Ti4Cd5N3 (R-3m)
functional: DFT-r2SCAN
elongation of the Wulff polyhedron: 1
flatness of the equilibrium crystal shape: 3.05
percentage of total facet area from the dominant form in the equilibrium morphology: 59 %
Wulff-averaged surface energy: 0.65 J/m2
formation energy of a 5 nm nanoparticle: -0.918 eV atom⁻¹
degree of sphericity of the equilibrium crystal habit: 0.70

Sr4MgRe2O12 (R-3), ion: Cu, by: interstitial, directions: 1
functional: r2SCAN (on a learned potential's structures, which DFT didn't relax again where its forces were small, with any size correction from that potential's own relaxations)
Cu interstitial migration barrier: 3.41 eV

strontium dibromide (Pbca)
functional: r2SCAN+U, at the ground state's structure
estimated E_CBM − E_5d for Eu²⁺: 1.12 eV

glaserite-type K3YV2O8
functional: DFT-HSE06
calculated minimum direct energy gap: 5.10 eV

PbSnGe2S4 (Pm)
functional: rev-vdW-DF2
mean atomic volume: 23.4 A^3/atom

Li6SnGe2O9 (Cmc21)
functional: DFT-HSE06
calculated energy gap: 4.84 eV

HfO2: polar orthorhombic HfO2 with 1 N, 1 Ti and 1 H added, and 1 Hf and 2 O removed, in charge state +2, structure a2933d
functional: DFT-r2SCAN
energy relative to the initial configuration: -0.59 eV

2H-molybdenum(IV) sulfide (P63/mmc)
functional: r2SCAN+D4
mean atomic volume: 18.3 A^3/atom
lab value: volume = 17.86 Å³/atom (diffraction)

RbNbCl6 (C2/c), zirconium substitutional on niobium
functional: DFT-r2SCAN
full width at half height of the defect luminescence band at 300 K: 0.71 eV
Huang–Rhys parameter S of the defect center: 66.2

Pt8Si3 (I4/mcm)
functional: DFT-r2SCAN
formation enthalpy: -0.55 eV atom⁻¹

NaAuH2 (R-3m)
functional: DFT-r2SCAN
crystal density: 6.38 g/cm3
cohesive energy of the solid: 2.53 eV atom⁻¹

AcTe (Pm-3m)
functional: r2SCAN+rVV10
maximum local moment m_max: 0.29 μ_B
magnetisation μ0M: 0.12 T
modulus of the electron spin polarization P(EF): 0.0 %
energy of the lowest non-ferromagnetic order relative to the ferromagnetic state: 40 meV per magnetic atom

NH-bridged dimer H3CO–Si(O)(O)–NH–Si–F with −1% applied strain
functional: DFT-PBE
strain and steric energy: 0.39 eV per dimer
ionization energy EI: 4.13 eV

TlBa2TaO6 (Fm-3m)
functional: DFT-HSE06
calculated energy gap: 4.07 eV

La3Mg (221) (Pm-3m)
functional: DFT-PBE
γ_surf: 0.81 J/m2

CsPt2Au (C2/m)
functional: DFT-r2SCAN
crystal density: 10.31 g/cm3
E_compound − E_competing phases: 19 meV per atom
cohesive energy of the solid: 4.08 eV atom⁻¹
DOS at EF: 0.44 per eV per atom

CdS on GaInAs2 at +0% strain, cation first
functional: r2SCAN
remark: positive if it keeps its carrier in the second material
valence band discontinuity: 1.45 eV
conduction band offset (CBO): -0.143 eV

wurtzite lanthanum mononitride
functional: r2SCAN+rVV10
mean atomic volume: 21.6 A^3/atom
lab value: LaN (Fm-3m): volume = 18.30 Å³/atom (diffraction)

NbMoAs2S4 (P2/m)
functional: DFT-r2SCAN
crystal density: 4.68 g/cm3
E_compound − E_competing phases: 37 meV per atom
cohesive energy of the solid: 4.49 eV atom⁻¹
DOS at EF: 0.28 per eV per atom

Li3AgCl4 (P-43m)
functional: DFT-r2SCAN
calculated minimum direct energy gap: 4.09 eV

cupric sulfide (0001) (P-3m1)
functional: DFT-r2SCAN
work function φ: 5.66 eV

CsRbZnO2 (C2/m)
functional: DFT-r2SCAN
calculated energy gap: 1.93 eV

Ba2ScAlPo5 (Cmc21), hydrogen interstitial
functional: the study of a defect (r2SCAN, against HSE06's band edges)
E_form (mid-gap Fermi level, growth conditions favoring the defect): 1.59 eV

BaHfN2 (P4/nmm)
functional: r2SCAN+rVV10
formation enthalpy: -1.64 eV atom⁻¹

Ti3As2S6 (R-3m)
functional: r2SCAN+rVV10
E_compound − E_competing phases: 7 meV per atom

YPd2Cu2Ag (Imm2)
functional: DFT-r2SCAN
formation enthalpy: -0.49 eV atom⁻¹

Ho2NiAuSb2 (001) (P-4m2)
functional: learned potential, on a structure that it relaxed and DFT didn't
E_ads(C) from an ML potential on its own relaxed geometry without DFT relaxation: 3.70 eV
CH3 adsorption energy E_ads by machine-learned force field (MLFF-optimised geometry, not re-optimised with DFT): 0.16 eV
machine-learning force field (MLFF) ΔE_ads(C) − ΔE_ads(CH3) after MLFF relaxation with no DFT refinement: 3.54 eV

Ti3Pt2Bi2 (I4/mmm)
functional: r2SCAN+rVV10
mean atomic volume: 20.1 A^3/atom

Rh/Ni2/Co1/Re1 at −0.5% strain
functional: DFT-PBEsol
elastic energy of the magnetic layer and cap: 1.56 J/m2

10^15.5 cm⁻³ Mg-doped GaN from growth at 900 °C and anion share 1
functional: HSE (33% exact exchange)
acceptor energy level: 0.461 eV

SrPdF4 (I4/mcm)
functional: DFT-HSE06
calculated energy gap: 3.61 eV

K3BaH5 (P-3m1), neutral hydrogen-site vacancy
functional: DFT-r2SCAN
energy to create a vacancy of the most electronegative constituent: 0.99 eV
change in net spin moment caused by a single vacancy: 1 μ_B